DFT results

PET-OMat-S+D3(BJ) (machine-learned potential) predicts that the point defect V_Ag^{0} in cubic NaAg3HfS4 (P-43m, #215) (36-atom supercell, referenced to the pure elements) has an E_form of 0.8 eV.
DFT (r2SCAN) gives Cu2HgSnSe4 (Amm2) a lattice parameter along the a axis of 4.211 angstrom, a b of 8.229 angstrom, a length of lattice vector c of 11.50 angstrom, a calculated density of 6.354 g/cc, an average nearest-neighbor distance ⟨dNN⟩ of 2.453 angstrom and a mean Sn–neighbor distance (4 nearest neighbors) of 2.650 angstrom. As measured, Cu2HgSnSe4 (stannite, I-42m) has a density of 6.531 g/cm³ (300 K, X-ray).
r2SCAN+rVV10 gives the (100) monoclinic FeBi2F8 surface (C2/m, #12) (9.3-Å-thick slab) an ionization energy of 2.9 eV.
DFT (r2SCAN) predicts that the (001) surface of orthorhombic SrSnO3 (Pnma) (8.6 Å film) has a surface energy per unit area of 1.4 J/m^2.
PET-OMat-S (machine-learned potential) gives the (110) surface of MnGa2O4 (C2/m) (5.7 Å film) (remark: not the ground state) a surface energy per unit area of 0.7 J/m^2.
HSEsol gives the (11-20) rhombohedral TlO3Cl surface (R3m, #160) (8.9-Å-thick slab) an ionization energy of 7.6 eV.
hybrid DFT (HSE06) predicts that a neutral Mo vacancy (site 2 of 2) in Mo2VSe6 (Cm) (27-atom cell) (remark: doubtful: a missing or small moment may come from starting with too little spin, or none) has a net magnetic moment of the simulation cell (spin only) of 0.009 μB and a maximum spin magnetic moment on a single atom of 0.022 μB.
DFT (LDA) predicts that the point defect Ta_V in cubic VNi3Se4 (P-43m, #215) (1/4 substitution) has a N(E) within ~0.4 eV of EF of 0.855 states/eV per atom.
r2SCAN+rVV10 gives As substituting for N (site 1 of 8) in In2Ga3Al3N8 (R3m) (3.12% As) a calculated widest band gap in the vicinity of the Fermi level of 0.587 eV and a calculated occupied-unoccupied gap of 0.587 eV.
PET-MAD-S 1.6 (machine-learned potential) gives hexagonal ScPdSi (P-6m2, #187) a formation energy per atom of -1.0 eV atom⁻¹.
DFT-PBEsol predicts that a neutral Ga-on-Al antisite (site 1 of 4) in Ga3Al4As6Sb (Imm2) (28-atom cell) has a calculated widest band gap in the vicinity of the Fermi level of 0.666 eV and a calculated occupied-unoccupied gap of 0.666 eV.
HSEsol gives the (111) surface of Ni2As (Fm-3m) (12.5 Å film) a calculated band gap of 0.0 eV.
DFT-PBEsol predicts that Mn substituting for Sn in chalcopyrite ZnSnAs2 (I-42d) (1 in 10) has a lattice parameter along the a axis of 5.805 angstrom, a length of lattice vector c of 11.66 angstrom, an average bond length at the dopant site (4 nearest neighbors) of 2.378 angstrom and a lattice volume change on a per-atom basis of -1.935 %.
hybrid DFT (HSE06) gives the point defect V_Fe^{0} (site 1 of 5) in triclinic Fe4Ni3 (P-1, #2) (28-atom supercell) (remark: doubtful: the cells may be in different spin or electronic states, so their differences needn't come from the stated change) a N(E) within ~0.4 eV of EF of 0.369 states/eV per atom, a near-EF spin polarization of -43.90 %, a net magnetic moment of the simulation cell (spin only) of 54.61 μB and a maximum spin magnetic moment on a single atom of 3.271 μB.
DFT-PBEsol gives monoclinic Mg2Ag4Ga2OF13 (Pm, #6) (far configuration) (remark: doubtful: the reference from which the result counts may be unsound) an E(pair) − E(isolated defects) of 0.683 eV.
SOGGA predicts that monoclinic FrAgSnCl4F2 (C2, #5) has a formation energy per atom of -1.5 eV atom⁻¹.
hybrid DFT (HSE06) predicts that the (11-20) hexagonal BaAg2 surface (P6/mmm, #191) (9.6-Å-thick slab) (remark: doubtful) has a N(E) within ~0.2 eV of EF of 0.420 states/eV per atom.
SG4 gives the point defect Al_Ga^{0} (site 1 of 5) in monoclinic Ga5AlAsSb5 (Pm, #6) (24-atom supercell) a calculated occupied-unoccupied gap of 0.023 eV.
DFT-PBEsol predicts that α-Ga2O3 (R-3c) has a volume per atom of 10 Å³/atom. Experimentally, Ga2O3 (C2/m) has a volume of 10.44 Å³/atom (273 K, diffraction).
DFT (r2SCAN) predicts that the (100) orthorhombic HgZn4S4Se surface (Imm2, #44) (3.9-Å-thick slab) has an E_vac − E_CBM of 3.6 eV.
N12 gives LaIr2Al3 (Cmcm) (remark: doubtful: it includes the strain energy of another functional's geometry) a formation energy per atom of -0.9 eV atom⁻¹.
DFT (r2SCAN) predicts that SrMg2Rh2 (P4/mbm) has a formation energy per atom of -0.3 eV atom⁻¹.
SOGGA11 predicts that ZrRhCuSi2 (I-4m2) has a N(E) within ~0.4 eV of EF of 0.527 states/eV per atom.
hybrid DFT (HSE06) predicts that the (10-10) surface of Ta6Nb (R-3) (10.6 Å film) has a workfunction of 4.4 eV.
vdW-DF gives orthorhombic Cd5ZnS4Te2 (Pmm2, #25) a calculated band gap of 0.4 eV.
r2SCAN+SOC gives the (100) tetragonal SrAuZn3 surface (I4mm, #107) (8.5-Å-thick slab) a workfunction of 3.4 eV.
SevenNet-0 (machine-learned potential) gives a neutral Ca-on-Ba antisite (site 1 of 2) in Ba3CaF8 (I4/mmm) (24-atom cell, from the pure elements) an E_form of 0.4 eV.
DFT (LDA) gives the point defect Cl_Se (4-fold site) in hexagonal Ti3Se4 (P63/m, #176) (1/16 substitution) a N(E) within ~0.4 eV of EF of 0.638 states/eV per atom.
r2SCAN+D3(BJ)-ATM gives the point defect O_N (site 1 of 5) in monoclinic Ga3Al3N5P (Cm, #8) (1/15 substitution) (remark: doubtful: the cell isn't fully relaxed) a calculated occupied-unoccupied gap of 0.000 eV.
OFR2 gives a (0001)-oriented film of Pt2In3 (approx. thickness 11 Å, Ga instead of the outermost In) a N(E) within ~0.2 eV of EF of 0.335 states/eV per atom.
HISS predicts that the (11-20) surface of Pb2STe (R3m) (12.8 Å film) has an ionization energy of 5.1 eV.
DFT (r2SCAN) gives the (101) tetragonal RuPt5Pd4 surface (P4/mmm, #123) (10.8-Å-thick slab) a surface energy per unit area of 2.1 J/m^2.